Calculations on the point defect Ni_Fe (next to 4 Fe and 4 Ge) in D03 Fe3Ge (1 of 24 replaced) with PET-OMat-S (machine-learned potential) yield a substitution energy of -0.39 eV.

With PBEsol+DMFT, we obtain for the point defect Ir_Co (site 4 of 5) in Co5Ru (P-3m1) (10% Ir doping) a largest lasting moment of a d shell in the paramagnet of 0.835 μB and a largest instantaneous moment of a d shell of 1.656 μB.

With HSE06 hybrid DFT, we obtain for the point defect Zn_In (site 2 of 2) in In3Sc12Zr (P4/mmm) (1 of 6 replaced) a density of states within about 0.4 eV of the Fermi level of 1.008 states/eV per atom.

With PET-OMAD-S+D3(BJ) (machine-learned potential), we obtain for Ga4In2SeTe5 (Cm) an energy of formation of -0.28 eV/atom.

Experiment gives MoPt (Pmma) a = 4.475, b = 2.729, c = 4.914 Å (on the paper's own axes). Experiment gives MoPt (phase not stated) a density of 15.7 g/cm³ (approximate). Calculations on AuCd-type MoPt with r2SCAN meta-GGA yield a lattice constant a of 4.481 Å, a lattice constant b of 2.732 Å, a lattice constant c of 4.956 Å, a density of 15.93 g/cm³, a mean distance to the nearest neighbour of 2.732 Å and a mean distance from Mo to its 12 nearest neighbours of 2.779 Å.

With PET-OMAD-S (machine-learned potential), we obtain for Ga2Hf6N (P4/mmm) a volume of 17.8 Å³/atom.

With r2SCAN meta-GGA, we obtain for Co substituting for Ni (site 1 of 2) in TiNi2 (P63/mmc) (1 in 24) a lattice constant a of 4.695 Å, a lattice constant c of 7.678 Å, a mean distance from the doped site to its 6 nearest neighbours of 2.351 Å and a change in volume per atom of -0.098 %.

With HSE06 hybrid DFT, we obtain for the (11-20) face of AsInTeZn (R3m) (6.4 Å thick) a calculated smallest direct gap of 1.434 eV.

Calculations on a neutral Ba vacancy (next to 7 Ag) in Ba4Ag3Cu (Pmm2) (32-atom cell, from the pure elements) with GGA-PBEsol yield a defect formation energy of 1.77 eV.

Calculations on the (11-20) face of CSc3 (R-3m) (6.5 Å thick) with r2SCAN meta-GGA yield a work function of 2.99 eV.

Calculations on BiO4Y (C2/c) with GGA-PBEsol yield a volume of 13.0 Å³/atom.

With WC, we obtain for the (11-20) surface of MgPbSnSe3 (P3m1) (4.1 Å film) (remark: doubtful: it includes the strain energy of another functional's geometry) a surface energy of 0.24 J/m2.

Calculations on Ca3Ge8MgO20 (Pm) with r2SCAN meta-GGA yield a mean electron mass of 0.32 m_e.

Calculations on a neutral Ta vacancy in Zr2TaSe5Te (P1) (36-atom cell, from the pure elements) with HSE06+D3(BJ) (remark: doubtful: it includes the strain energy of another functional's geometry) yield a defect formation energy of 2.98 eV.

Calculations on a film with its surfaces parallel to the (100) planes of AlGa2Ta (t_film ≈ 11 Å, surface ∥ parent {110}_tet, In replacing the outermost Al) with HSE06 hybrid DFT yield a density of states within about 0.2 eV of the Fermi level of 0.309 states/eV per atom.

With HSE06 hybrid DFT, we obtain for the (11-20) face of Al4CuTi2 (R3m) (4.2 Å thick) (remark: doubtful: it includes the strain energy of another functional's geometry) a surface energy of 1.40 J/m2.

Calculations on the (010) face of Hf2N6ScZr3 (C2/m) (9.6 Å thick) with SOGGA yield a density of states within about 0.2 eV of the Fermi level of 0.403 states/eV per atom.

Calculations on Al2In3NP4 (Cm) with GGA-PBEsol yield a mean electron mass of 0.09 m_e.

Calculations on a film with its surfaces parallel to the (101) planes of CoNb2 (t ≈ 10 Å, outermost Co atoms replaced with Mn) with r2SCAN meta-GGA yield a work function of 4.18 eV.

With SCAN+rVV10, we obtain for the point defect Bi_Pt (site 2 of 2) in Pt3Te8V (P-3m1) (1 of 9 replaced) (remark: doubtful: it includes the strain energy of another functional's geometry) a substitution energy of 2.28 eV.

With MACE-MPA-0 (machine-learned potential), we obtain for the point defect Si_P in B4N3P (Amm2) (1 of 8 replaced) a substitution energy of 1.53 eV.

With r2SCAN meta-GGA, we obtain for AgPt5Zn6 (Cmmm) a lattice constant a of 4.030 Å, a lattice constant b of 12.09 Å and a lattice constant c of 7.065 Å.

Calculations on the neutral point defect V_Sc (site 1 of 3) in CuSc5Zn4 (P4/mmm) (40 atoms/cell) with r2SCAN meta-GGA yield a mean outward shift of the defect site's first shell of neighbours of -0.313 Å and a largest shift of a host atom of 0.320 Å.

With r2SCAN meta-GGA, we obtain for the point defect Br_O (site 2 of 3) in Ruddlesden–Popper O7Sr3Ti2 (I4/mmm) (1 of 14 replaced) (remark: doubtful) a substitution energy of 3.61 eV.